At the PET-OMat-S (machine-learned potential) level, LiNi3 [Pmm2] shows a formation energy of -0.01 eV/atom. At the mBEEF level, Na5CuN2 [I4/mmm] (+1% uniaxial strain along [001], other dimensions held) shows a density of states within about 0.2 eV of the Fermi level of 0.312 states/eV per atom, an energy relative to the unstrained cell of 0.551 meV/atom and a uniaxial stress, positive in tension of 1.204 GPa. According to QSGW, rutile SnO2 [P42/mnm] has a calculated smallest direct gap of 4.082 eV. In experiments on SnO2 (P42/mnm), the band gap is 3.7 eV (rutile). According to PET-OMat-S (machine-learned potential), sodium tantalate [Pnma] (at 3 GPa) has a volume of 12.9 Å³/atom. As measured, NaTaO3 (Pnma) at ambient pressure has a volume of 11.74 Å³/atom (diffraction). At the r2SCAN+rVV10 level, IrFe2Mn3Si6 [C2/m] shows a density of states within about 0.4 eV of the Fermi level of 0.576 states/eV per atom. At the PET-OMat-S (machine-learned potential) level, Ta2O5 [C2/m] shows a volume of 18.6 Å³/atom. In experiments on Ta2O5 (Pmmm), the volume is 12.73 Å³/atom (diffraction). At the CHGNet 0.3.0 (machine-learned potential) level, zinc fluoride [Fm-3m] shows a volume of 11.1 Å³/atom. Experiment gives ZnF2 (P42/mnm) a volume of 11.56 Å³/atom (293 K, diffraction). According to hybrid DFT (HSE06), Al6CuRu2 [C2/c] (-1.5% uniaxial strain parallel to [010]) (remark: doubtful: the cells may differ in a second way, such as a distortion that only some of them made, so their differences needn't come from the stated change) has a density of states within about 0.4 eV of the Fermi level of 0.352 states/eV per atom, an energy relative to the unstrained cell of -2.071 meV/atom and a uniaxial stress, positive in tension of 2.150 GPa. At the MS-PBEl level, Zn4Sc3 [I4/mmm] (remark: doubtful: it includes the strain energy of another functional's geometry) shows a formation energy of -0.22 eV/atom. According to DFT (PBEsol), CuFeAs2O6 [R3] (remark: doubtful: the gap is so narrow that the bands may be crossed or inverted) has a calculated band gap of 0.06 eV. At the N12 level, ruthenium(III) oxide [C2/m] shows a density of states within about 0.2 eV of the Fermi level of 0.523 states/eV per atom. According to DSH, arsenic trioxide [R3m] has a calculated band gap of 6.17 eV. When As2O3 (monoclinic, P21/c) is measured, the band gap is 4.0 eV.